Simulation summary

At the GW (G0W0 from r²SCAN) level, potassium indium tungstate in P-3m1, trigonal (in the RbInW2O8 lattice) shows a calculated band gap of 6.82 eV. At the PET-OMat-S (machine-learned potential) level, CaHf2Pt2 in I4/mmm, tetragonal shows a cell volume per atom of 23.0 Å3/atom. According to SCAN+rVV10, Sr2SnI6 in C2/m has a CBM effective mass of 0.67 mₑ. According to LDA (VWN), Fe5Ir in C2/m, monoclinic has a density of states within about 0.2 eV of the Fermi energy of 0.983 states/eV per atom, a spin polarization P close to the Fermi level of 8.28 % and a max. atomic spin moment ms of 2.439 Bohr magnetons. At the HSE06+BSE level, NaAlSe2 in R-3m, rhombohedral shows a ground-state direct-exciton binding energy of 0.280 eV and a n(589 nm) with excitonic effects of 2.771. At the PBEsol level, Ga2B2AsSb3 in R3m, rhombohedral shows a calculated band gap of 0.00 eV. At the PBEsol level, KTaO3 in Pm-3m (started as Pm-3m) shows a Poisson's ratio (Voigt–Reuss–Hill average) of 0.239, a polycrystalline longitudinal elastic wave velocity vl of 7.325 km s⁻¹, a vt (polycrystal) of 4.290 km s⁻¹ and a Debye temperature derived from elastic moduli of 606.9 K. When KTaO3 (Pm-3m) is measured, the Poisson's ratio is 0.27 and the Debye temperature is 594 K (cubic perovskite, from elastic constants, low-temperature limit). At the vdW-DF2 level, CaZrN2 in R-3m, rhombohedral shows a cell volume per atom of 14.0 Å3/atom. According to rVV10, skippenite (Bi2Se2Te) in R-3m (+1.5% biaxial strain in the (0001) plane) has a cell volume per atom of 32.3 Å3/atom. When unstrained Bi2Se2Te (R-3m) is measured, the volume is 29.43 Å³/atom (diffraction). According to r2SCAN, Si5C in I-4m2, tetragonal (+2.25% (001) biaxial strain) has a cell volume per atom of 16.9 Å3/atom. According to PBEsol, BeScAlSe4 in I-4, tetragonal has a calculated smallest direct gap of 2.183 eV. At the HISS level, SnCSi6 in Cm (remark: doubtful: the cell and its end members may not have kept one structure) shows an E_mix (ref. SnSi3 and CSi3, both Cm) of 190.1 meV atom⁻¹. According to HSE06, Sn2Ge3SeTe4 in R3m has a calculated band gap of 0.73 eV. According to PBEsol, Os4Al3Si in P4/mmm, tetragonal has a density of states within about 0.2 eV of the Fermi energy of 0.567 states/eV per atom, a VRH shear modulus G of 133.8 GPa, a Hill-averaged Young's modulus of 343.4 GPa, a single-crystal elastic constant C11 of 427.1 GPa, a single-crystal elastic constant C12 of 193.1 GPa and a single-crystal elastic constant C13 of 184.2 GPa. According to PBEsol, YPt2Sn in Fm-3m, cubic has a formation energy from the elements of -0.89 eV per atom. At the PBEsol level, ordered La3N2Te0.5S0.5 in C2/m, monoclinic (remark: without LO-TO splitting) shows a highest-frequency Γ mode without LO–TO splitting of 370 cm-1.